First-principles data

When Ga1 La2 O2 in I4/mmm is calculated with MACE-MPA-0 (machine-learned potential) (remark: without LO-TO splitting), the highest Γ-point phonon frequency is 406 cm⁻¹. We ran r2SCAN on TaV2Si6 in C222 (-1.5% biaxial strain in the (001) plane) and found that its DOS within ~0.2 eV of EF is 0.468 states/eV per atom, its strain energy per atom is 8.459 meV atom⁻¹ and its average in-plane stress (tensile positive) is -6.875 GPa. When C6H3Cl3 in C2/c is calculated with r2SCAN+rVV10, the mh* (harmonic average over directions) is 1.883 m_e. When Ag1 P1 Se1 in Pnma (-0.8% biaxial strain in the (001) plane) is calculated with MVS, the theoretical band gap is 0.0 eV. When MgLa2FeO6 in C2/m (at 2 GPa) is calculated with r2SCAN (remark: doubtful: the run may have ended in a false, metastable or unconverged electronic or spin state), the DOS within ~0.2 eV of EF is 0.414 states/eV per atom and the spin polarization near the Fermi level is -100 %. We ran PBEsol on hafnium diselenide in Pca21 and found that its atomic volume is 22 Å^3/atom. When Ca1 Fe1 Li1 O3 in C2 is calculated with rigid-ion Morse (force field), the Voigt–Reuss–Hill shear modulus is 58.93 GPa, the isotropic Young's modulus in the Voigt–Reuss–Hill (VRH) scheme is 151.3 GPa, the maximum phonon frequency at Γ (simulation cell) is 747.0 cm⁻¹, the Poisson's ratio (Hill) is 0.284, the polycrystalline longitudinal sound velocity is 7.074 km s⁻¹ and the polycrystalline transverse sound velocity is 3.887 km s⁻¹. When F6 Fe1 Ga1 Rb1 in P312 (+1.2% shear strain between [0001] and [1-100]) is calculated with r2SCAN, the largest local spin magnetic moment μ_spin is 3.591 Bohr magnetons and the shear component of the stress tensor is 0.141 GPa. When CaWO4 in I41/a is calculated with PBEsol, the Voigt–Reuss–Hill shear modulus is 28.36 GPa, the isotropic Young's modulus in the Voigt–Reuss–Hill (VRH) scheme is 76.24 GPa, the elastic stiffness constant C11 is 142.0 GPa, the elastic stiffness constant C12 is 70.47 GPa and the elastic stiffness constant C13 is 45.95 GPa. Experiment gives CaWO4 (I41/a) a shear modulus of 37.23 GPa (tetragonal, 293 K, Hill average of measured adiabatic single-crystal elastic constants), a Young's modulus of 96 GPa, a C11 of 141 GPa (scheelite, single crystal, 298 K), a C12 of 63.501 GPa (single crystal) and a C13 of 56.2 GPa (at 300 K). When trimethylamine borane in R3m (at 3 GPa) is calculated with G0W0+BSE, the binding energy of the lowest zero-momentum exciton is 1.700 eV, the optical gap (lowest bright exciton) is 8.006 eV and the refractive index at 589 nm including excitonic effects is 1.639. We ran SCAN on C2 Ca1 Fe2 in I4/mmm (at 2 GPa) and found that its theoretical band gap is 0.0 eV. When Ge4 Ti1 V1 in F222 is calculated with r2SCAN, the atomic volume is 15 Å^3/atom.